Simulation summary

DFT (r2SCAN) gives Ta4Fe2Al (P6/mmm) a net moment of 0.50 μB per atom. DFT (r2SCAN) gives Ba2TiO4 (Pnma) an energy of formation of -3.27 eV per atom. Experimentally, Ba2TiO4 (P21/c) has a formation enthalpy of -2243 kJ/mol. DFT (r2SCAN) gives MnCo7 (Fm-3m) a density of 8.70 g/cm³, an energy above competing phases of 58 meV/atom, a cohesive energy of 4.54 eV/atom and a states at Fermi level of 0.69 per eV per atom. r2SCAN+rVV10 predicts that LaLuSe3 (Cmcm) has a net moment of 0.00 μB per atom. DFT (r2SCAN) predicts that V_Bi (q = 0) in Bi2S3 (R-3m) has a change of the net moment by a vacancy of 1 μB. r2SCAN+rVV10 predicts that Ba2Sr6LaAsS8 (P42/mnm) has a theoretical band gap of 1.10 eV. DFT (r2SCAN) gives a (001) slab of Ba2Ir3O10 (C2/m) a work function of 4.90 eV. HSE06 without dispersion (on r2SCAN+rVV10's structures) gives 1T-PdTe2 (scheme: MBD-FI, parts: layers) an exfoliation energy in HSE06 without a dispersion term of 17.1 meV/Å². DFT (r2SCAN) predicts that Ti6Al2N (I4/mmm) (remark: the magnetic order is undecided) has a largest atomic moment of 0.10 μB, a magnetisation of 0.06 T, a size of the spin polarisation at Fermi level of 48 % and a lead of parallel spins over the best other order of 0.0 meV per magnetic atom. r2SCAN+U gives Ba7Fe8CrAs16O44 (Pm) an energy of formation of -1.92 eV per atom. r2SCANh gives PtSc15Ge8Se32 (C2/m) (remark: the magnetic order is undecided) a net moment of 0.02 μB per atom. RPBE gives a (101) slab of L10 CuAu (P4/mmm) an adsorption energy of S by RPBE of -0.51 eV. r2SCAN+rVV10 predicts that BaTaO3 (Pm-3m) has a theoretical band gap of 0.00 eV. DFT (r2SCAN) predicts that ZrNbSi2SbSe (P4/nmm) has a volume of 18.5 Å³ per atom. DFT (r2SCAN) predicts that a (100) slab of NbO(PO4) (Pna2_1) has an ionization potential of 8.78 eV. DFT (r2SCAN) predicts that MgGa5O8 (F-43m) has a volume of 10.6 Å³ per atom.